compound  space group  system  functional  remark  result  expt.
ZrAu5Ag2  I4/mmm  on the lattice of ZrPd5Ag2  PBEsol  -  calculated energy gap 0.00 eV  -
CoNbRu  P63/mmc  -  PBEsol  -  incompressibility 270 GPa  -
BiFeO3  P4mm  -  r2SCAN  -  largest local magnetic moment (spin contribution) 3.935 μB  BiFeO3 (R3c): ordered moment = 3.9 μB (for Fe, give or take 0.2, including the spin that spreads onto neighbouring oxygen, at 5 K, by inelastic neutron scattering, on a single crystal)
CsS2Sc  P63/mmc  at 2 GPa  DD-RSH-CAM  -  calculated minimum direct band gap 4.186 eV  -
BLaPd3  Pm-3m  -  PBEsol  -  near-Fermi-level density of states (DOS, window half-width ≈ 0.2 eV) 0.859 states/eV per atom  -
Sc4PtNi2Al  R-3m  -1.5% biaxial strain in the (0001) plane, other dimensions held  HSE12s  -  calculated energy gap 0.00 eV  -
HfI6Ru  P-31m  -  TASK  doubtful  CBM effective mass 1.23 m_0  -
Rb2PdH6  Fm-3m  +1% biaxial strain in the (001) plane  HSE06  -  average volume per atom 17.8 Å^3/atom  -